Calculated properties

With r2SCAN+rVV10, we obtain for CoSe2Zn (space group P-4m2) a density of 5.41 g/cm³, an energy above competing phases of 23 meV/atom and a cohesive energy of 3.56 eV/atom.
With r2SCAN, initial state alone, we obtain for wurtzite HgSe (element: Se) a mean initial-state estimate of the Se 3d5/2 binding energy of 53.41 eV and a range of the initial-state estimates of Se 3d5/2 over the sites of 0.00 eV.
With rev-vdW-DF2, we obtain for MoS8Ta2 (space group Pban) a volume of 24.2 Å³/atom.
With r2SCAN, we obtain for Mo2N3 (space group P-62m) a volume of 11.0 Å³/atom.
With r2SCAN+U, we obtain for Fe2Ni3O12Y3 (space group Ia-3d) a bulk modulus of 167 GPa.
With r2SCAN, we obtain for Zn3GeO5 (space group Pca21) a formation energy of -1.69 eV/atom.
With r2SCAN+rVV10, we obtain for KAg3Se2 (space group C2/m) a shear modulus of 13 GPa and a Young's modulus of 36 GPa.
Calculations on GaH4Na (space group I41/a) with HSE06 yield a calculated band gap of 4.90 eV.
With r2SCAN+rVV10, we obtain for InS5TbZr (space group P-1) a volume of 24.4 Å³/atom.
Calculations on LaV2Cu2 (space group P-3m1) with r2SCAN yield a formation energy of -0.01 eV/atom.
Calculations on Mo2O7Zr (space group Pnna) with r2SCAN+rVV10 yield a volume of 11.8 Å³/atom.
With HSE06, we obtain for Zn2Ge4(NH3)4(CH3)4SeS7 (space group P1) a calculated least direct gap of 3.65 eV and a density of 1.62 g/cm³.
Calculations on C13MnTi15 (space group R3m) with PBEsol yield a formation energy of -0.83 eV/atom.
As measured, H2O (I41/amd) has a volume of 6.20 Å³/atom (diffraction). With r2SCAN0, we obtain for ice VIII (H2O) (space group I41/amd) a volume of 6.3 Å³/atom.
Calculations on N5Nb2ScZn (space group Cm) with r2SCAN yield a formation energy of -1.08 eV/atom.
Calculations on BiVZr2 (space group I4/mcm) (u: 3.9, double counting: fixed, bands: pbesol, kelvin: 600) with PBEsol+DMFT at 600 K with U = 3.9 eV and a fixed double counting yield a magnetic ions' share of the states at the poorer edge of the gap by DMFT, taken as 0 if there is no gap or a wide band sets it of 0.00 %.
With r2SCAN+U, we obtain for GeNiO5Ru (space group P-1) a largest atomic moment of 1.64 μB and a lead of parallel spins over the best other order of -43 meV per magnetic atom.
Calculations on a (111) slab of AsNiTa (space group Pnma) (spin-unpolarized) with r2SCAN yield a surface energy of 1.43 J/m2.
With r2SCAN+U, we obtain for Co2MnO4Zn (space group I-42m) a gain of the lowest order found, collinear or not, over the try's own of 0.0 meV per magnetic atom, a gain of a non-collinear order with the crystal held of 0.0 meV per magnetic atom, a gain of a non-collinear order over the lowest collinear one of 0.0 meV per magnetic atom, a gain of a non-coplanar order over the lowest flat or collinear one of 0.0 meV per magnetic atom, a lead of the lowest order, collinear or not, over parallel spins of 107 meV per magnetic atom and a magnetisation with spins free to turn of 0.12 T.
With r2SCAN+rVV10, we obtain for MgO3Se (space group Pnma) a volume of 11.2 Å³/atom.
With r2SCAN+rVV10, we obtain for a (102) slab of As2GePb (space group I-42d) a surface energy of 0.43 J/m2.
Calculations on a (001) slab of Ba3LiNb4O15Ru (space group Pmc21) with r2SCAN yield a surface energy of 0.89 J/m2.
Calculations on Ge2IrLa2 (space group I41/amd) with r2SCAN yield a volume of 24.5 Å³/atom.
With r2SCAN+DMFT at 600 K with a fixed double counting, paramagnetic, we obtain for CoNi2B (space group Pnma) (double counting: fixed, bands: r2scan, kelvin: 600) a paramagnet's gap by DMFT of 0.0 eV, a paramagnet's largest lasting local moment along one axis by DMFT of 0.58 μB and a largest instantaneous local moment along one axis by DMFT of 1.49 μB.